formula	symmetry	case	method	remark	result	observed
SnGe7Si4	P1	+1.6% biaxial strain in the (001) plane	GFN1-xTB (tight binding)	doubtful: the gap is so narrow that the bands may be crossed or inverted	calculated minimum direct band gap 0.225 eV	-
pyrargyrite (Ag<sub>3</sub>SbS<sub>3</sub>)	-	-	GW (G0W0@r²SCAN)	-	calculated minimum direct band gap 2.551 eV	-
RbNaMgO2	C2/c	-1.5% biaxial strain in the (001) plane	B3LYP	-	calculated minimum direct band gap 4.612 eV; ΔE vs. the undeformed cell 2.399 meV/atom; mean in-plane normal stress in the tension-positive convention -1.496 GPa	-
tetragonal MgIn<sub>2</sub>GeN<sub>4</sub>	I-42m, #121	-	HISS+SOC	-	calculated minimum direct band gap 2.672 eV	-
monoclinic W<sub>2</sub>MoS<sub>6</sub>	Cm, #8	under biaxial strain of +2.4% in the (001) plane	HSE06+D3(BJ)	-	calculated minimum direct band gap 1.986 eV; ΔE vs. the undeformed cell 10.30 meV/atom; mean in-plane normal stress in the tension-positive convention 3.884 GPa	-
MgZnO2	P-6m2	-	HSE06@PBE	-	calculated minimum direct band gap 3.845 eV	MgZnO2 (alloy, P63mc): band gap = 4.5 eV (film)
tetragonal Ga<sub>2</sub>SiTe	I-42d, #122	uniaxially strained by +2% along [001]	DFT-HSE06	-	calculated minimum direct band gap 1.628 eV	-
monoclinic LaNbO<sub>4</sub>	C2/m, #12	-	DFT-PBEsol	-	calculated minimum direct band gap 3.654 eV	LaNbO4 (C2/c): optical gap = 4.35 eV (from a fit that allows for excitons, at an unstated temperature, by diffuse reflectance, on a powder)
monoclinic YScN<sub>2</sub>	C2/m, #12	-	HISS	-	calculated minimum direct band gap 2.088 eV; reciprocal of the direction-averaged inverse hole effective mass 0.373 m_e	-
layered hexagonal MgMoN<sub>2</sub>	-	under biaxial strain of -4.5% in the (10-10) plane	optB88-vdW	-	calculated minimum direct band gap 1.249 eV	-
cubic HfAuIn	F-43m, #216	-	DFT-PBEsol	-	calculated minimum direct band gap 0.755 eV	-
monoclinic SbGaTe<sub>3</sub>	P2<sub>1</sub>/m, #11	-	DFT (LDA)	doubtful: the gap is so narrow that the bands may be crossed or inverted	calculated minimum direct band gap 0.146 eV	-
3C-SiC	F-43m	+1.5% shear strain between [110] and [001]	DFT-r2SCAN	-	calculated minimum direct band gap 4.945 eV	unstrained SiC (3C, F-43m): smallest direct gap = 6.0 eV (298 K)
monoclinic PdSiS<sub>4</sub>	C2/m, #12	-	optB86b-vdW	-	calculated minimum direct band gap 0.879 eV	-
orthorhombic ordered In<sub>0.6</sub>Ga<sub>0.2</sub>Al<sub>0.2</sub>As	Imm2, #44	using the In<sub>3</sub>GaAlP<sub>5</sub> cell parameters	DFT-PBEsol	-	calculated minimum direct band gap 0.678 eV	-
triclinic ordered Ge<sub>0.5</sub>SiSn<sub>0.5</sub>PbC<sub>2</sub>	P1, #1	uniaxial ε_[001] = +1%, ε<sub>⊥</sub> = 0	DFT-HSE06	-	calculated minimum direct band gap 1.219 eV; ΔE vs. the undeformed cell 1.327 meV/atom; σ (uniaxial, tension positive) 2.631 GPa	-